DFT results

| crystal | space group | system | method | result | experiment |
|---|---|---|---|---|---|
| rhombohedral AlLaO₃ | R3̄c | substitutional C impurity at the Al site, sublattice concentration 1/8 | r2SCAN | cell parameter a 5.427 Å; lattice parameter c 13.13 Å; ΔV/V (per-atom volumes) 1.531 % | - |
| tetragonal In₄Cu₁₅ | P4/mmm | substitutional Pt impurity at the Cu site (site 2 of 6), 6.67% Pt substitution | r2SCAN | average DOS within approximately ±0.4 eV of the Fermi level 0.288 states/eV per atom | - |
| rhombohedral Sn₄AuCo₂ | R3̄m | (0001) surface, d_slab = 9.0 Å | HSE06 | calculated VBM–CBM gap 0.00 eV | - |
| B1 AlN | - | - | r2SCAN | atomic volume 8.2 Å^3/atom | AlN (P63mc): volume = 10.43 Å³/atom (diffraction) |